{"compound": "WSiC2", "space_group": "P3m1", "system": "+0.75% biaxial strain in the (0001) plane", "method": "PET-OMat-S (machine-learned potential)", "remark": "without LO-TO splitting", "top zone-centre optical mode [cm⁻¹]": 757}
{"compound": "α-As2Te3", "space_group": "C2/m", "method": "PET-OMat-S+D3(BJ) (machine-learned potential)", "remark": "without LO-TO splitting", "top zone-centre optical mode [cm⁻¹]": 198, "observed": "highest zone-centre phonon 200 cm⁻¹ (alpha, monoclinic, powder, 300 K, Raman spectroscopy)"}
{"compound": "InGe2TaO6", "space_group": "Fm-3m", "method": "MACE-MPA-0 (machine-learned potential)", "remark": "without LO-TO splitting", "top zone-centre optical mode [cm⁻¹]": 873}
{"compound": "RuOsAs4", "space_group": "P2/m", "system": "+0.75% uniaxial strain along [001]", "method": "PBE", "remark": "without LO-TO splitting", "top zone-centre optical mode [cm⁻¹]": 299}